{"formula": "pyrite PdSe2", "xc": "PET-OMAD-S (machine-learned potential)", "remark": "without LO-TO splitting", "top optical phonon [cm-1]": 191, "experiment": "PdSe2 (orthorhombic puckered pentagonal layered, Pbca): highest zone-centre phonon 271.5 cm⁻¹ (300 K, Raman)"}
{"formula": "KLiTe", "sg": "P4/nmm", "case": "+2% biaxial strain in the (001) plane", "xc": "PBE", "lowest optical phonon at the zone centre (negative if imaginary) [cm⁻¹]": 68.06}
{"formula": "SnO2", "sg": "R32", "xc": "PBE+D3", "remark": "without LO-TO splitting", "top optical phonon [cm-1]": 783, "experiment": "SnO2 (rutile, P42/mnm): highest zone-centre phonon 782 cm⁻¹ (single crystal, B2g)"}
{"formula": "hcp Ag", "sg": "P63/mmc", "case": "started as hcp", "xc": "SCC-DFTB (tight binding)", "density of states within about 0.2 eV of the Fermi level [states/eV per atom]": 0.354, "mean Fermi velocity [10⁵ m/s]": 11.10, "energy relative to the P63/mmc structure [meV/atom]": 1.64}